Computed values

rock salt BaO [Fm-3m, No. 225], under 1 GPa / DFT (LDA) (remark: without LO-TO splitting) / top zone-centre optical mode: 131 cm⁻¹ [lab value: BaO (Fm-3m) at ambient pressure: highest zone-centre phonon 146 cm⁻¹ (infrared TO mode)]
trigonal Ga2PAs [P3m1, No. 156], constrained to the In2PAs lattice / GFN1-xTB (tight binding) (remark: without LO-TO splitting) / top zone-centre optical mode: 257 cm⁻¹
trigonal Al2GaSb3 [P3m1, No. 156], under 4 GPa / DFT-PBEsol (remark: without LO-TO splitting) / top zone-centre optical mode: 347 cm⁻¹
Cd4SSeTe2 [Pm] / PET-OMAD-S (machine-learned potential) (remark: without LO-TO splitting) / top zone-centre optical mode: 261 cm⁻¹